Calculated properties

Compound & Symmetry & System & Method & Remark & Computed band-gap energy [eV] & observed \\
\hline
ε-cobalt metal & #213 & - & LDA & - & 0.0 & Co (phase not stated): band gap 0 eV (a metal, no gap) \\
face-centered cubic elemental tantalum & - & - & SCAN & - & 0.0 & Ta (phase not stated): band gap 0 eV (a metal, no gap) \\
4H-carborundum & #186 & +1% uniaxial strain along [0001] & HSE06 & - & 3.1 & unstrained SiC (4H, P63mc): band gap 3.26 eV (below 5 K) \\
Co3Ir2Si10 & R-3m & -2.4% biaxial strain in the (010) plane, other dimensions held & PBE & - & 0.0 & - \\
Ba2ZnMoO6 & Fm-3m & - & PBE & - & 2.2 & - \\
Cr2WHfN4 & #156 & - & PBEsol & doubtful & 0.0 & - \\
CaLaAlO4 & #107 & on the lattice of SrLaAlO4 & HSE06@PBE & - & 5.0 & - \\
Sc2GaAlO6 & Cm & - & HSEsol & - & 5.6 & - \\
ordered ZrS1.5Se0.5 & #156 & - & PBEsol & - & 0.3 & - \\
Zn2SSe & P-4m2 & +1.2% uniaxial strain along [001] & PBE0@PBE & - & 3.2 & - \\
Cu (copper) & - & at 3 GPa & PBE & - & 0.0 & Cu (Fm-3m) at ambient pressure: band gap 0 eV (a metal, no gap) \\
In3Ga2P3As2 & #160 & - & B3LYP & - & 1.1 & - \\
ordered MgS0.5Te0.5 & #156 & - & GW (G₀W₀@LDA) & - & 2.6 & - \\
h-boron nitride & - & -3% uniaxial strain along [1-100] & HSE06@PBE & - & 4.9 & unstrained BN (hexagonal, P63/mmc): band gap 6.4 eV (approximate) \\
Fe4Co3Ni & #123 & +3.38% shear strain between [100] and [001] & LDA & - & 0.0 & - \\
InGaAl6N8 & #6 & -2.4% uniaxial strain along [010] & HSE06@PBE & - & 3.7 & - \\